Calculated properties

We ran r²SCAN on VFeAs2 [Pbcn, #60] (NSP calculation) and found that its density ρ is 7.52 g/cm^3, its E_coh is 3.99 eV per atom and its N(E_F) is 1.088 per eV per atom.

When the (10-10) surface of ordered Hf0.75Zr0.25N [P63/mmc, #194] is calculated with GGA-PBEsol, the specific surface energy is 2.13 J/m2.

We ran r²SCAN on PrY7Pd40Sn8 [I4/mmm, #139] and found that its volume is 18.1 Å³/atom.

When Sr2FeTaO6 [P21/c, #14] is calculated with r2SCAN+U, the net magnetic moment μ is 0.00 μB/atom.

We ran HSE on Ag2HgGeSeS3 [Cm, #8] and found that its ΔE_f is -0.30 eV per atom.

When InSiO3 [P-31m] is calculated with r²SCAN, the theoretical energy band gap is 3.56 eV.

We ran r2SCAN+U on Gd7TmV8F48 [Fm-3m] and found that its ΔE_f is -3.75 eV per atom.

We ran an optimally tuned hybrid with spin-orbit coupling on Si2BAs [I-42d, #122] and found that its theoretical energy band gap is 0.59 eV.

We ran r²SCAN on Si54O [R-3m, #166] (NSP calculation) and found that its density ρ is 2.31 g/cm^3 and its E_coh is 4.68 eV per atom.

We ran r²SCAN on Ir4ZnB3 [Pmmm, #47] and found that its density ρ is 15.65 g/cm^3, its decomposition energy (negative if stable) is 3 meV atom⁻¹, its E_coh is 6.34 eV per atom and its N(E_F) is 0.27 per eV per atom.

When AlSiTe3 [P-31m, #162] is calculated with G0W0 from r2SCAN (with r2SCAN's spin-orbit coupling added), the theoretical direct QP gap minus fundamental QP gap (G_0W_0, SOC included) is 0.17 eV.

We ran r²SCAN on a dilute Ir solute in Ta5N6 [P63/mcm] and found that its dissolution energy of iridium is 2.67 eV, its ΔH_sol(Ir) at saturation is 3.11 eV and its V(cell with one Ir solute) − V(pristine cell) is 0.0 Å3.

When a neutral O monovacancy (V_O) in Ca2ZrO4 [Pbam, #55] (O-rich growth conditions) is calculated with r²SCAN, the ΔE_f is 7.01 eV.

We ran r2SCAN+rVV10 on Hg2CdTeSe2 [Cmc21, #36] and found that its ΔE_f is -0.34 eV per atom.

We ran r2SCAN, harmonic on SrMg4Pd [Pmma] and found that its lowest zone-centre optical mode frequency calculated with r2SCAN (negative if imaginary) is 73 cm⁻¹, its largest vibrational wavenumber at the Brillouin-zone centre (r2SCAN, LO shift omitted) is 294 cm⁻¹, its r2SCAN frequency of the softest cell-doubling mode (imaginary shown as negative) is 42 cm⁻¹, its frequency of the leading phonon instability in r²SCAN (negative, 0 if no mode is unstable) is 0 cm⁻¹, its max. phonon freq. (r2SCAN) is 301 cm⁻¹ and its average phonon frequency (r2SCAN) is 156 cm⁻¹.

In experiments on GaN (P63mc), the band gap is 3.34 eV. We ran HISS on wurtzite gallium mononitride and found that its band gap calculated with HISS is 4.05 eV and its offset of the lowest direct gap above the band gap calculated with HISS is 0.00 eV.